First-principles data

## tetragonal PTO (No. 99), +3% shear deformation between [110] and [001]
N12-SX results
theoretical E_gap: 3.25 eV

## SrCaO2 (Pnma)
DFT (LDA) results
remark: doubtful: it includes the strain energy of another functional's geometry
formation energy from the elements: -3.14 eV/atom

## Ti2YS (No. 160)
DFT-r2SCAN results
theoretical density: 4.403 g cm⁻³
average distance from each atom to its closest neighbor: 2.595 Å
a-axis lattice constant: 3.470 Å
c: 23.51 Å
mean Y-site bond distance (CN = 13): 3.433 Å

## φ-AgIn2, -2% (001) biaxial strain
PET-MAD-S 1.6 (machine-learned potential) results
wavenumber of the lowest-lying optical phonon at the Brillouin zone centre (negative if imaginary): 35.48 cm⁻¹

## NiAgCu3 (No. 44), (001) biaxial strain, ε∥ = +3%, ε⊥ = 0
DFT-r2SCAN results
wavenumber of the lowest-lying optical phonon at the Brillouin zone centre (negative if imaginary): 91.68 cm⁻¹

## Ti5VC6 (No. 164)
DFT-PBEsol results
mean atomic volume: 9.7 Å^3/atom

## K2SrTa2O7 (I4/mmm)
DFT-r2SCAN results
a-axis lattice constant: 3.979 Å
c: 21.77 Å
theoretical density: 6.163 g cm⁻³
average distance from each atom to its closest neighbor: 2.143 Å
d_min(K–first shell): 2.723 Å
maximum distance from K to its first-shell neighbors: 3.038 Å
lab value: a = 3.986, c = 21.785 Å (diffraction)

## HfCu2Al (No. 194), lattice parameters set to TiCu2Al values
DFT-HSE06 results
theoretical E_gap: 0.00 eV